Simulation summary

crystal  space group  case  method  remark  volume [Å³/atom]  observed
rock salt thallous bromide  -  -  r2SCAN+rVV10  -  36.1  TlBr (Pm-3m): volume 31.52 Å³/atom (diffraction)
tetragonal HfPdCu  I4mm  -  DFT (PBEsol)  -  15.6  -
tetragonal TiGeO4  I-4m2  -  PBEsol+U  -  11.1  -
rhombohedral ordered MgS0.6Se0.2Te0.2  R3m  -  MACE-MPA-0 (machine-learned potential)  -  26.1  -
trigonal TlCdRhI6  P312  -  rMS-RPBEl  -  42.9  -
tetragonal YIrGa5  P4/mmm  -  vdW-DF3-opt2  -  18.2  -
orthorhombic AlBAs2  Pmn21  -  hybrid DFT (HSE06)  -  17.9  -
cubic Au3In  Pm-3m  -  hybrid DFT (HSE06)  -  18.4  Au3In (Pmmn): volume 17.98 Å³/atom (diffraction)
triclinic BaCaGa  P-1  -  PET-OMAD-S (machine-learned potential)  -  34.1  -
HfW2C2  R-3m  -  DFT (r2SCAN)  -  12.3  -
trigonal Al3PSb2  P3m1  -  DFT (PBEsol)  -  26.1  -
orthorhombic HfTaNb2C4  Cmmm  -  DFT (PBEsol)  -  11.3  -
CdIr3  Imm2  -  HSE12  -  14.9  -
tetragonal AgAlSnS4  I-4  ε_biax = +1.6% in the (001) plane  PET-OMat-S (machine-learned potential)  -  25.1  -
rhombohedral AuCrS2  R-3m  ε_biax = +2% in the (10-10) plane  hybrid DFT (HSE06)  -  19.9  unstrained AuCrS2 (R3m): volume 18.78 Å³/atom (diffraction)
Hf2Ti3Mn  R-3m  -  MACE-MPA-0 (machine-learned potential)  -  17.3  -
Ta2ZnAl  Amm2  -  SevenNet-0 (machine-learned potential)  doubtful: it relaxed to a cell whose proportions differ from the given one's by over 8%  16.5  -
monoclinic Ag2CdSnSeS3  Pm  -  DFT (PBEsol)  -  24.7  -
LaIrGe3  I4mm  -  DFT (LDA)  -  19.2  -
rhombohedral MgAl2TiO6  R3  -2.4% uniaxial deformation along [0001]  DFT (r2SCAN)  -  9.1  -
ZrAl2  P6/mmm  -  SCAN  -  17.9  -
tetragonal ordered Ta0.5Nb1.5Se  P4mm  ε_biax = -3% in the (001) plane  vdW-DF-cx  -  18.0  -
B2 rhodium aluminide  Pm-3m  -  PET-OMat-S (machine-learned potential)  -  13.5  -
tetragonal KBaSeBr  P4/mmm  -  DFT (LDA)  -  33.4  -
tetragonal LaIrGe  P4/nmm  -  DFT (r2SCAN)  -  22.3  -
ZnCu5  P4/mmm  -  DFT (r2SCAN)  -  11.8  -
KLi2AsS4  I-42m  -  DFT (r2SCAN)  -  22.4  -
CaAuZn2Si  I4mm  -1.2% uniaxial strain along [100]  hybrid DFT (HSE06)  -  19.0  -
rhombohedral perovskite potassium metaniobate  -  ε_biax = +2% in the (11-20) plane  DFT (r2SCAN)  -  13.4  unstrained KNbO3 (P4mm): volume 12.98 Å³/atom (diffraction)
Sr3Ga2O6  I4/mmm  -  hybrid DFT (HSE06)  -  13.6  -
orthorhombic Ba3SnS4  Pmm2  under 8 GPa  PET-OMAD-S (machine-learned potential)  -  25.2  -
tetragonal Ag2ZnPbSe4  I-4  -  GAM  -  30.2  -